Within revPBE, C1b MnAuSb (remark: not the ground state) is found to have a net magnetization of 1.57 μB per atom.
monoclinic NaFeSn2O6 (C2/c) (-1.6% biaxial strain in the (001) plane) was studied in r²SCAN (remark: not the ground state), where its direction-averaged hole mass mh (harmonic mean) equals 2.145 mₑ, its largest on-site spin moment equals 4.119 Bohr magnetons, its energy relative to the unstrained structure equals 2.313 meV atom⁻¹ and its mean in-plane stress σ∥ (positive = tensile) equals -1.549 GPa.
PbZnTe2 (P-4m2) was studied in PBEsol+U, where its V/N equals 35.8 Å³ per atom.
hexagonal ordered Ge0.5Si0.5C (P-6m2) was studied in mBJ, where its calculated min. direct gap equals 0.954 eV.
Within GGA-PBEsol, trigonal InBN2 (P3m1) is found to have a V/N of 10.4 Å³ per atom.
tetragonal Hf2N (P4_2/mnm) (+1.2% biaxial strain in the (001) plane) was studied in SevenNet-l3i5 (machine-learned potential), where its energy relative to the unstrained structure equals 3.824 meV atom⁻¹ and its mean in-plane stress σ∥ (positive = tensile) equals 3.264 GPa.
rhombohedral ordered BiSbSe1.5Te1.5 (R3m) (+1% uniaxial strain along [1-100]) was studied in PBE+D3(BJ), where its V/N equals 29.9 Å³ per atom.
rhombohedral HfTaC2 (R3m) was studied in PET-OMAD-S (machine-learned potential) (remark: without LO-TO splitting), where its top zone-centre optical mode equals 720 1/cm.
InAsO4 (P3121) (+2.4% biaxial strain in the (0001) plane) was studied in HSE06@PBE, where its calculated electronic band gap equals 4.22 eV.
Within GGA-PBE, cubic CoS2 (Pa-3) is found to have an electronic density of states near the Fermi level (within about 0.4 eV) of 0.521 states/eV per atom, a spin polarisation near the Fermi level of 34.62 % and a largest on-site spin moment of 0.786 Bohr magnetons. In experiments on CoS2 (Pa-3), the ordered moment is 0.85 μB (for Co, neutron diffraction).
spinel Zr3N4 was studied in WC, where its calculated min. direct gap equals 0.639 eV. Experiment gives Zr3N4 (cubic Th3P4 type, I-43d) a band gap of 1.6 eV (direct; spectroscopy combined with theory, soft X-ray spectroscopy).
hexagonal Ni2AgIn (P-6m2) (+3% biaxial strain in the (0001) plane, other dimensions held) was studied in LDA, where its electronic density of states near the Fermi level (within about 0.4 eV) equals 0.772 states/eV per atom.
Within r²SCAN, PtNiGeSi (Pm) (remark: doubtful: it includes the strain energy of another functional's geometry) is found to have an enthalpy of formation of -0.47 eV per atom.
trigonal HfSSe (P3m1) (-0.5% biaxial strain in the (0001) plane) was studied in PBE+D3(BJ), where its energy relative to the unstrained structure equals 0.613 meV atom⁻¹ and its mean in-plane stress σ∥ (positive = tensile) equals -0.791 GPa.
cubic AgTe3 (Im-3m) (-1.5% uniaxial strain along [111]) was studied in GGA-PBE (remark: doubtful), where its electronic density of states near the Fermi level (within about 0.2 eV) equals 0.415 states/eV per atom and its average Fermi velocity equals 8.100 10⁵ m/s.
Within SevenNet-0 (machine-learned potential), tetragonal Ba2LiScO4 (P4/mmm) (remark: without LO-TO splitting) is found to have a top zone-centre optical mode of 764 1/cm.